compound	symmetry	system	theory	result
RbLiO	I41/acd	-	HSE06	computed energy band gap 3.73 eV
Al₇VNb₁₅SiC₈	P3m1, trigonal	-	r²SCAN	E_form -0.59 eV atom⁻¹
AlLa₂BN₄	I-4, tetragonal	-	HSE06	computed energy band gap 2.43 eV
Ni₉SiTe₂(102) surface	I4/mmm, tetragonal	NM calculation	r²SCAN	work function 4.46 eV
Zr₄N	Cmce, orthorhombic	-	r²SCAN	V/N 19.5 Å³/atom
SnTi₂O₆	Fddd, orthorhombic	-	HSE06	net magnetization 0.00 μB per atom
SnGeI4	P2/m	-	r²SCAN	E_form -0.41 eV atom⁻¹
Ti8TaSi15O47N	P1	-	r2SCANh	density 3.43 g/cm3; E_compound − E_competing phases 39 meV atom⁻¹
V₃KS₆	P-62m, hexagonal	-	r²SCAN	net magnetization 0.00 μB per atom
ScHgO₂	C2/m, monoclinic	-	HSE06	E_form -2.40 eV atom⁻¹
CaBa₃KB₃N₆	R-3m, rhombohedral	-	an estimate of Ce³⁺'s light (PBEsol ΔSCF and a learned potential's force constants, scaled to measurement)	estimated Ce³⁺ 5d→4f emission energy 2.18 eV
Nb₄YC₅	C2/m, monoclinic	-	r²SCAN	bulk modulus B0 257 GPa